When Ag$_2$Li$_2$TiS$_4$ [I$\bar{4}$2m] is calculated with DFT (PBEsol), the lattice constant a is 5.883 Å, the lattice constant c is 10.55 Å, the density is 3.691 g/cm³ and the mean distance to the nearest neighbour is 2.360 Å.
When CrPd$_3$ [I4/mmm] ((001)-plane biaxial strain: -1.6%) is calculated with DFT (PBEsol), the lattice constant a is 3.783 Å, the lattice constant c is 15.56 Å, the density is 11.07 g/cm³, the mean distance to the nearest neighbour is 2.675 Å, the shortest distance from Pd to its first shell of neighbours is 2.675 Å and the longest distance from Pd to its first shell of neighbours is 2.726 Å.
When BaCaPt [P4/nmm] is calculated with DFT (PBEsol), the lattice constant a is 4.745 Å, the lattice constant c is 7.971 Å, the density is 6.893 g/cm³ and the mean distance to the nearest neighbour is 3.068 Å.
When a freestanding sheet of ordered In$_{0.75}$Ga$_{0.25}$Te (-1.5% uniaxial strain along the shortest lattice vector) is calculated with DFT (r2SCAN), the lattice constant a is 4.206 Å, the lattice constant b is 7.432 Å, the mean distance to the nearest neighbour is 2.733 Å, the height between the outermost atoms is 5.554 Å, the shortest distance from Ga to its first shell of neighbours is 2.635 Å and the longest distance from Ga to its first shell of neighbours is 2.708 Å.
When PdNi$_2$Si$_4$ [R$\bar{3}$m] is calculated with DFT (r2SCAN), the lattice constant a is 3.667 Å, the lattice constant c is 24.44 Å, the density is 5.884 g/cm³ and the mean distance to the nearest neighbour is 2.327 Å.
When C$_2$H$_2$Cl$_4$ [P2$_1$/c] (2 GPa) is calculated with r2SCAN+D3(BJ), the lattice constant a is 8.422 Å, the lattice constant b is 10.07 Å, the lattice constant c is 11.80 Å, the density is 2.228 g/cm³, the mean distance to the nearest neighbour is 1.429 Å and the shortest distance from C to its first shell of neighbours is 1.087 Å.
We ran r2SCAN+D3(BJ) on ordered Hf$_{0.8}$Zr$_{0.2}$S$_{1.8}$Te$_{0.2}$ [P3m1] ((0001)-plane biaxial strain: -1%) and found that its lattice constant a is 3.620 Å, its lattice constant c is 29.98 Å, its density is 5.960 g/cm³, its mean distance to the nearest neighbour is 2.554 Å, its shortest distance from S to its first shell of neighbours is 2.494 Å and its longest distance from S to its first shell of neighbours is 2.556 Å.
When Ag2ZnSiSe2Te2 [C2] (+2% uniaxial strain along [100]) is calculated with DFT (r2SCAN), the lattice constant a is 14.21 Å, the lattice constant b is 5.773 Å, the lattice constant c is 5.770 Å, the density is 5.556 g/cm³, the mean distance to the nearest neighbour is 2.479 Å and the shortest distance from Ag to its first shell of neighbours is 2.667 Å.
We ran r2SCAN+D3(BJ) on NbMo3Se6Te2 [P3m1] and found that its lattice constant a is 3.396 Å, its lattice constant c is 26.38 Å, its density is 6.994 g/cm³, its mean distance to the nearest neighbour is 2.579 Å, its shortest distance from Nb to its first shell of neighbours is 2.561 Å and its longest distance from Nb to its first shell of neighbours is 2.769 Å.
When C$_{28}$H$_{32}$CdO$_9$ [C2] is calculated with HSE06+D3, the lattice constant a is 29.79 Å, the lattice constant b is 5.670 Å, the lattice constant c is 7.670 Å, the density is 1.607 g/cm³, the mean distance to the nearest neighbour is 1.146 Å and the β of the conventional cell is 94.64 °. Measurements on it find a = 28.998, b = 5.76, c = 8.162 Å (295 K, X-ray diffraction, on the paper's own axes).
When ZnNi3S4 [P-43m] is calculated with DFT (PBEsol), the lattice constant a is 5.010 Å, the density is 4.883 g/cm³ and the mean distance to the nearest neighbour is 2.236 Å.
When SrCaPdNiAs$_4$ [P1] (uniaxial [100] strain of +0.5%) is calculated with DFT (r2SCAN), the lattice constant a is 6.325 Å, the lattice constant b is 6.281 Å, the lattice constant c is 8.547 Å, the density is 5.998 g/cm³, the mean distance to the nearest neighbour is 2.611 Å and the shortest distance from Ca to its first shell of neighbours is 3.122 Å.
We ran DFT (r2SCAN) on B20 RuGe [P2$_1$3] and found that its lattice constant a is 4.857 Å, its density is 10.07 g/cm³, its mean distance to the nearest neighbour is 2.451 Å and its shortest distance from Ru to another atom is 2.451 Å. When RuGe (P213) is measured, a = 4.85 Å (cubic).
When LaAgTiO4 [P4/nmm] is calculated with hybrid DFT (HSE06), the lattice constant a is 3.715 Å, the lattice constant c is 13.53 Å, the density is 6.379 g/cm³, the mean distance to the nearest neighbour is 2.069 Å, the shortest distance from La to its first shell of neighbours is 2.381 Å and the longest distance from La to its first shell of neighbours is 2.677 Å. When it is measured, a = 3.747, c = 13.275 Å (diffraction).
We ran DFT (r2SCAN) on TiCu$_4$ [I4/m] ((001)-plane biaxial strain: +1.5%) and found that its lattice constant a is 5.892 Å, its lattice constant c is 3.580 Å, its density is 8.072 g/cm³, its mean distance to the nearest neighbour is 2.576 Å, its shortest distance from Ti to its first shell of neighbours is 2.596 Å and its longest distance from Ti to its first shell of neighbours is 2.624 Å. Measurements on unstrained TiCu4 (α, D1a, MoNi4 type, I4/m) find a = 5.84, c = 3.62 Å.
When Sr$_2$PbB$_3$P$_3$O$_{15}$ [C2] (uniaxial [100] strain of +2%) is calculated with DFT (r2SCAN), the lattice constant a is 12.15 Å, the lattice constant b is 6.837 Å, the lattice constant c is 6.832 Å, the density is 4.374 g/cm³, the mean distance to the nearest neighbour is 1.617 Å and the shortest distance from B to its first shell of neighbours is 1.432 Å.
When YMn2Ni3 [P6/mmm] is calculated with DFT (PBE), the lattice constant a is 8.843 Å and the lattice constant c is 3.968 Å.
When W$_6$Mn$_{11}$C$_5$ [C2/m] is calculated with DFT (PBE), the lattice constant a is 10.96 Å, the lattice constant b is 7.691 Å, the lattice constant c is 6.575 Å and the β of the conventional cell is 120.6 °.
When L12 Pt$_3$Sn is calculated with DFT (r2SCAN), the lattice constant a is 4.030 Å, the density is 17.86 g/cm³ and the mean distance to the nearest neighbour is 2.850 Å. Experimentally, it has a = 3.993 Å (ordered Cu3Au type).
When MgCd$_4$Zn$_2$Te$_7$ [Imm2] (uniaxial [100] strain of +2%) is calculated with DFT (r2SCAN), the lattice constant a is 4.614 Å, the lattice constant b is 4.526 Å, the lattice constant c is 44.61 Å, the density is 5.340 g/cm³, the mean distance to the nearest neighbour is 2.763 Å and the shortest distance from Zn to its first shell of neighbours is 2.684 Å.
We ran HSE06+D3 on SbAs3Se6 [P21/m] and found that its lattice constant a is 11.58 Å, its lattice constant b is 3.787 Å, its lattice constant c is 12.12 Å, its density is 5.368 g/cm³, its mean distance to the nearest neighbour is 2.497 Å and its β of the conventional cell is 107.4 °.
When CaZnO$_2$ [Pmmn] ((001)-plane biaxial strain: +1.2%) is calculated with DFT (PBEsol), the lattice constant a is 3.211 Å, the lattice constant b is 4.706 Å, the lattice constant c is 6.233 Å, the density is 4.847 g/cm³, the mean distance to the nearest neighbour is 2.174 Å and the shortest distance from Zn to its first shell of neighbours is 2.106 Å.
When CoNi$_5$ [C2/m] ((001)-plane biaxial strain: -2%) is calculated with DFT (PBEsol), the lattice constant a is 4.155 Å, the lattice constant b is 7.192 Å, the lattice constant c is 4.277 Å, the density is 9.684 g/cm³, the mean distance to the nearest neighbour is 2.393 Å and the shortest distance from Ni to its first shell of neighbours is 2.387 Å.
We ran DFT (r2SCAN) on Hf2MnFe3 [R-3m] and found that its lattice constant a is 4.943 Å, its lattice constant c is 12.38 Å, its density is 11.02 g/cm³ and its mean distance to the nearest neighbour is 2.621 Å.